Q: What does HSE06 give for a neutral Al vacancy (site 2 of 4) in GaAl7P8 (space group P-42m) (64-atom cell)?
A: The theoretical widest gap near the Fermi level is 1.000 eV, the theoretical gap between filled and empty levels is 0.922 eV, the net spin moment of the cell is 3 μB and the largest spin moment on one atom is 0.385 μB.

Q: What does HISS give for Hg2Zn2S3Te (space group #6)?
A: The theoretical widest gap near the Fermi level is 0.691 eV and the theoretical gap between filled and empty levels is 0.691 eV.

Task: estimate the r²SCAN+D4 result for a substitutional Ga impurity at the Zn site (Ga(Zn)) (next to 2 S and 2 Se) in Cd2Zn3S2Se3 (space group #44) (1 in every 9 substituted).
Answer: theoretical widest gap near the Fermi level 1.334 eV and theoretical gap between filled and empty levels 0.000 eV

Q: What does HSE06 give for the neutral S vacancy (V(S)) in Al2SSe2 (space group #109) (30 atoms/cell)?
A: The theoretical widest gap near the Fermi level is 1.781 eV and the theoretical gap between filled and empty levels is 1.781 eV.

Task: estimate the optB88-vdW result for a substitutional Br impurity at the I site (Br(I)) (site 2 of 2) in SrI2 (space group #166) (1 in every 16 substituted).
Answer: theoretical widest gap near the Fermi level 3.948 eV and theoretical gap between filled and empty levels 3.948 eV

Task: estimate the DD-r²SCANH+SOC result for Cd substituting for Pt in PtN2 (space group Pa-3) (1 in 16).
Answer: theoretical widest gap near the Fermi level 0.971 eV and theoretical gap between filled and empty levels 0.000 eV

Q: What does HSE12 give for neutral antisite In on the Sc sublattice (In(Sc)) (site 3 of 6) in YSc6InN8 (space group #160) (48 atoms/cell)?
A: The theoretical widest gap near the Fermi level is 1.797 eV and the theoretical gap between filled and empty levels is 1.797 eV.

Task: estimate the HSE06+D3(BJ) result for WMoS2Se2 (space group P3m1).
Answer: theoretical widest gap near the Fermi level 1.347 eV and theoretical gap between filled and empty levels 1.347 eV
Experiment gives WMoS2Se2 (alloy, P63/mmc) an optical gap of 1.74 eV (nanostructure, UV-Vis absorbance).